{"formula": "NbZrN2", "sg": "P3m1", "case": "+0.75% shear strain between [0001] and [1-100]", "xc": "DFT (PBEsol)", "DOS near EF (about ±0.2 eV) [states/eV per atom]": 0.707, "mean Fermi velocity ⟨vF⟩ [10⁵ m/s]": 2.891, "E_strain [meV atom⁻¹]": 0.090, "τ_shear [GPa]": 0.288}
{"formula": "fcc nickel", "case": "pressure: 4.5 GPa", "xc": "WC", "DOS near EF (about ±0.2 eV) [states/eV per atom]": 1.614, "mean Fermi velocity ⟨vF⟩ [10⁵ m/s]": 2.883, "degree of spin polarisation around EF [%]": -79.07, "highest spin magnetic moment among all atomic sites [μB]": 0.655, "enthalpy referenced to the hcp (A3) phase [meV atom⁻¹]": -30.82, "experiment": "Ni (Fm-3m) at ambient pressure: ordered moment = 0.6 μB (for Ni, reduced to saturation at 0 K)"}
{"formula": "HfTaC2", "sg": "P4/mmm", "case": "at 20 GPa", "xc": "DFT (LDA)", "DOS near EF (about ±0.2 eV) [states/eV per atom]": 0.255}
{"formula": "Nb3W2", "sg": "Fmmm", "xc": "DFT (PBEsol)", "DOS near EF (about ±0.2 eV) [states/eV per atom]": 0.782, "shear modulus (VRH average) [GPa]": 79.38, "E_Hill [GPa]": 213.5, "νH": 0.345, "vL (polycrystal) [km/s]": 5.104, "shear sound speed (polycrystalline) [km/s]": 2.482}
{"formula": "Fe2Co3Pt3", "sg": "P4mm", "case": "on the lattice of Fe2Co3Ni3", "xc": "DFT (PBEsol)", "DOS near EF (about ±0.2 eV) [states/eV per atom]": 0.980, "degree of spin polarisation around EF [%]": 7.48, "highest spin magnetic moment among all atomic sites [μB]": 2.528}
{"formula": "Zn3SnTe4", "sg": "P4/mmm", "xc": "DFT (PBEsol)", "DOS near EF (about ±0.2 eV) [states/eV per atom]": 0.312}
{"formula": "PbCu3", "sg": "P-6m2", "case": "lattice parameters set to Cu3Ge values", "xc": "RPBE", "DOS near EF (about ±0.2 eV) [states/eV per atom]": 0.282, "mean Fermi velocity ⟨vF⟩ [10⁵ m/s]": 10.60}
{"formula": "Ge2C3", "sg": "R3m", "case": "-0.75% (0001) biaxial strain", "xc": "rev-vdW-DF2", "DOS near EF (about ±0.2 eV) [states/eV per atom]": 0.124, "E_strain [meV atom⁻¹]": 1.695, "mean in-plane stress σ∥ (positive = tensile) [GPa]": -2.993}
{"formula": "CrW2NbC4", "sg": "Pmm2", "xc": "DFT (PBEsol)", "DOS near EF (about ±0.2 eV) [states/eV per atom]": 0.369}
{"formula": "lutetium nickel borocarbide", "sg": "I4/mmm", "xc": "DFT (PBEsol)", "DOS near EF (about ±0.2 eV) [states/eV per atom]": 0.485}
{"formula": "GaAlMn6C2", "sg": "Fm-3m", "case": "treated as non-magnetic", "xc": "DFT (LDA)", "DOS near EF (about ±0.2 eV) [states/eV per atom]": 1.821}
{"formula": "GaIn4AsSb4", "sg": "R-3m", "case": "pressure: 0.5 GPa", "xc": "LAK", "DOS near EF (about ±0.2 eV) [states/eV per atom]": 0.572}
{"formula": "ordered Nb0.5Ta0.5", "sg": "Pm-3m", "xc": "DFT (LDA)", "DOS near EF (about ±0.2 eV) [states/eV per atom]": 1.428, "mean Fermi velocity ⟨vF⟩ [10⁵ m/s]": 5.507, "shear modulus (VRH average) [GPa]": 50.23, "E_Hill [GPa]": 139.4, "elastic stiffness constant C11 [GPa]": 290.1, "elastic stiffness constant C12 [GPa]": 164.4}
{"formula": "lithium iron(III) oxide", "sg": "P6_3mc", "xc": "DFT (PBE)", "remark": "not the ground state; doubtful", "DOS near EF (about ±0.2 eV) [states/eV per atom]": 0.644}
{"formula": "NaHfTeSe", "sg": "R3m", "case": "pressure: 8 GPa", "xc": "DFT (PBE)", "DOS near EF (about ±0.2 eV) [states/eV per atom]": 0.411, "mean Fermi velocity ⟨vF⟩ [10⁵ m/s]": 5.202}
{"formula": "hexagonal tungsten carbide", "sg": "P-6m2", "xc": "DFT (PBEsol)", "DOS near EF (about ±0.2 eV) [states/eV per atom]": 0.148}
{"formula": "Sn2CuAu5", "sg": "Pmm2", "xc": "r²SCAN+rVV10", "DOS near EF (about ±0.2 eV) [states/eV per atom]": 0.279}
{"formula": "ordered Si0.5Sn0.5", "sg": "Pm-3m", "xc": "DFT (r2SCAN)", "DOS near EF (about ±0.2 eV) [states/eV per atom]": 0.497, "mean Fermi velocity ⟨vF⟩ [10⁵ m/s]": 15.28, "energy relative to the I-4m2 phase [meV atom⁻¹]": 201.6}
{"formula": "NbTaS2Se2", "sg": "P3m1", "xc": "DFT (PBE)", "DOS near EF (about ±0.2 eV) [states/eV per atom]": 0.859}
{"formula": "MoSnS4", "sg": "P3m1", "xc": "DFT (PBEsol)", "DOS near EF (about ±0.2 eV) [states/eV per atom]": 0.224}
{"formula": "211 MAX phase AlZr2C", "xc": "r²SCAN+rVV10", "DOS near EF (about ±0.2 eV) [states/eV per atom]": 0.305}
{"formula": "ordered Ta0.5Nb0.5N", "sg": "C2/m", "case": "pressure: 6 GPa", "xc": "DFT (r2SCAN)", "DOS near EF (about ±0.2 eV) [states/eV per atom]": 0.297}
{"formula": "SiIn", "sg": "Pm-3m", "xc": "PW91", "DOS near EF (about ±0.2 eV) [states/eV per atom]": 0.514, "mean Fermi velocity ⟨vF⟩ [10⁵ m/s]": 12.96}
{"formula": "LiCs2AsBr6", "sg": "P4/mmm", "xc": "DFT (PBEsol)", "remark": "doubtful", "DOS near EF (about ±0.2 eV) [states/eV per atom]": 0.162}